RbZnSbCl6 (P312, #149); PET-OMAD-S+D3(BJ) (machine-learned potential); arithmetic mean of the Voigt and Reuss shear moduli 4.60 GPa; polycrystalline Young's modulus (Hill) 12.70 GPa; c11 35.81 GPa; c12 26.84 GPa; c13 16.51 GPa; c33 13.45 GPa
Ga2O3 (P63/mmc, #194); DFT (PBEsol); atomic volume 10.3 Å³ per atom [observed: Ga2O3 (C2/m): volume = 10.44 Å³/atom (273 K, diffraction)]
delafossite PtCoO2; PET-OMat-S (machine-learned potential); atomic volume 10.5 Å³ per atom
ordered Sc0.8In0.2N (Immm, #71); SevenNet-0 (machine-learned potential); bulk modulus 189 GPa
In2GeSTe2 (P3m1, #156); DFT (PBEsol); wavenumber of the lowest-lying optical phonon at the Brillouin zone centre (negative if imaginary) 58.28 cm^-1
Mg3Hg3S4Se2 (P3m1); DFT (PBEsol); atomic volume 25.1 Å³ per atom
In2AlGaN3P (Cm, #8); DFT (PBEsol); atomic volume 15.2 Å³ per atom
CuAuAgIn (I-4m2); r2SCAN+rVV10; near-Fermi-level density of states (DOS, window half-width ≈ 0.2 eV) 0.292 states/eV per atom; mean Fermi speed 11.90 10⁵ m/s
NiCN2 (R-3m, #166), biaxial ε∥ = -3%, (0001) plane; DFT (PBEsol); maximum phonon frequency at Γ (simulation cell) 1967 cm^-1; maximum spin magnetic moment on a single atom 1.095 μB; E_strain 10.37 meV per atom; mean in-plane normal stress in the tension-positive convention -6.158 GPa
Pd3In (Pm-3m, #221), uniaxial strain ε = +2% along [001]; DFT (PBEsol); near-Fermi-level density of states (DOS, window half-width ≈ 0.2 eV) 0.824 states/eV per atom; mean Fermi speed 3.512 10⁵ m/s; E_strain 1.140 meV per atom; axial stress under uniaxial loading (tensile positive) 1.337 GPa
Sr2NaO2Br (R-3m, #166); AM05 (remark: doubtful: it includes the strain energy of another functional's geometry); E_f -2.13 eV atom⁻¹
B4PNSb2 (R3m); DFT (r2SCAN); E_f 0.45 eV atom⁻¹
Ta5V (P4/mmm, #123), uniaxial strain ε = -3% along [110]; DFT (PBEsol); atomic volume 16.8 Å³ per atom
AlB2N3 (P63mc, #186), biaxial ε∥ = -1%, (0001) plane; DD-RSH-CAM; calculated energy band gap 5.91 eV
Cu3S (Cmcm, #63); DFT (PBEsol); calculated energy band gap 0.00 eV
FePdCu2 (P4mm, #99), uniaxial strain ε = +2% along [100]; DFT (PBEsol); calculated energy band gap 0.00 eV
BeCdSeTe (Pmm2); r2SCAN+D3(BJ); atomic volume 25.0 Å³ per atom
Nb3Ta2Mo (Amm2, #38); hybrid DFT (HSE06); near-Fermi-level density of states (DOS, window half-width ≈ 0.2 eV) 0.946 states/eV per atom
Rb3CdH5 (I4/mcm), +0.8% biaxial strain in the (001) plane; revM06; calculated Eg^dir 5.732 eV
ZnNiO2 (Pmmm, #47); hybrid DFT (HSE06); atomic volume 9.4 Å³ per atom
CaAuSb (P63mc, #186); hybrid DFT (HSE06); near-Fermi-level density of states (DOS, window half-width ≈ 0.2 eV) 0.010 states/eV per atom
Ba4N2HCl (R-3m); r2SCAN+D3(BJ)-ATM; conduction-band effective mass 0.73 m₀
LiSrP (R-3m); evGW@r2SCAN; calculated Eg^dir 2.308 eV
CuVO3 (Cmcm); hybrid DFT (HSE06); E_f -1.77 eV atom⁻¹